Calculated properties

r2SCAN+rVV10 run on monoclinic Cs2YUSe4 (cesium yttrium uranium selenide) (P2/m) finished: net magnetic moment = 0.38 μB/atom
DFT (r2SCAN) run on Mn4NiAl5 (P4/mmm) finished: net magnetic moment = 0.00 μB/atom; vs experiment: Ni0.2Mn0.8Al (alloy, Pm-3m): saturation moment per atom 0.62 μB (4 K, vibrating sample magnetometry)
DFT (r2SCAN) run on RhPt2Cu (I4/mmm) finished: net magnetic moment = 0.10 μB/atom
DFT (r2SCAN) run on Cr2Rh3Ir3 (Pmmm) finished: net magnetic moment = 0.36 μB/atom
r2SCAN+U run on monoclinic BaMgWF7 (barium magnesium tungsten fluoride) (P2_1/c) finished: net magnetic moment = 0.00 μB/atom
DFT (r2SCAN) run on cubic AgRhF6 (silver rhodium fluoride) (Fm-3m) finished: net magnetic moment = 0.25 μB/atom
DFT (r2SCAN) run on Ba2UO3N (Immm) finished: net magnetic moment = 0.00 μB/atom
DFT (r2SCAN) run on tetragonal intermetallic CrIrPt (I4mm) finished: net magnetic moment = 0.00 μB/atom
DFT (r2SCAN) run on rhombohedral Ra3Yb4O9 (radium ytterbium oxide) (R32) finished: net magnetic moment = 0.25 μB/atom
r2SCAN+U+rVV10 run on tetragonal potassium pentachlorooxomolybdate(V) (I4mm) finished: net magnetic moment = 0.00 μB/atom
DFT (r2SCAN) run on rhombohedral intermetallic NiIr2Pd (R-3m) finished: net magnetic moment = 0.15 μB/atom
DFT (r2SCAN) run on turquoise (CuAl6(PO4)4(OH)8·4H2O) finished: net magnetic moment = 0.02 μB/atom
DFT (r2SCAN) run on orthorhombic intermetallic NiIrCu (Cmcm) finished: net magnetic moment = 0.00 μB/atom
r2SCAN+rVV10 run on monoclinic LiTl3Pu2S6 (lithium thallium plutonium sulfide) (C2/m) finished: net magnetic moment = 0.00 μB/atom
DFT (r2SCAN) run on cubic intermetallic MnFe3Co4 (Im-3m) finished: net magnetic moment = 2.36 μB/atom
r2SCAN+U+rVV10 run on tetragonal Tl3Mn2Cl2F5 (I4/mmm) finished: net magnetic moment = 0.00 μB/atom